Simulation summary

## Zr2GeAsTe2 (P-4m2, tetragonal)
vdW-DF-cx results
remark: doubtful: it includes the strain energy of another functional's geometry
formation energy per atom: -0.9 eV/atom

## Cs2Rb2TlBr5 (C2, monoclinic)
MACE-MPA-0 (machine-learned potential) results
compression modulus: 11 GPa

## SnGe5C2 (Cmm2, orthorhombic), 2 GPa
PET-OMat-S (machine-learned potential) results
softest optical mode frequency at q = 0 (negative if unstable): 78.46 1/cm

## Y2ScPt6Pd3 (C2/m, monoclinic), (010) in-plane biaxial strain of -0.75%
PET-MAD-S 1.6 (machine-learned potential) results
remark: without LO-TO splitting
ω_max(Γ): 222 1/cm

## MgCd3HgS5 (R3m, rhombohedral)
PET-OMat-S+D3(BJ) (machine-learned potential) results
formation energy per atom: -0.7 eV/atom

## Ba4Sn3GeO12 (P1, triclinic)
r²SCAN results
formation energy per atom: -2.3 eV/atom

## Sc3RuAl3Sn2 (P-62m, hexagonal)
MACE-MPA-0 (machine-learned potential) results
arithmetic mean of the Voigt and Reuss shear moduli: 45.76 GPa
Young's modulus (Voigt–Reuss–Hill average): 114.5 GPa
stiffness matrix element C11: 124.5 GPa
stiffness matrix element C12: 51.23 GPa
stiffness matrix element C13: 51.19 GPa
stiffness matrix element C33: 136.1 GPa

## sodium iodate (NaIO3) (R3m, rhombohedral)
SevenNet-0+D3(BJ) (machine-learned potential) results
V/N: 17 Å^3/atom
lab value: NaIO3 (Pna21): volume = 14.94 Å³/atom (diffraction)

## full-Heusler Co2FeAl, (001) in-plane biaxial strain of -2%
r2SCAN+rVV10 results
V/N: 11 Å^3/atom

## Mg3Zn2O5 (R-3m, rhombohedral)
r²SCAN results
hole effective mass mh* harmonically averaged over directions: 1.132 m0

## Ca5MgTe6 (P31m)
r²SCAN results
average electron effective mass: 0.52 m0

## MgSc2In (Fm-3m, cubic)
GGA-PBEsol results
V/N: 22 Å^3/atom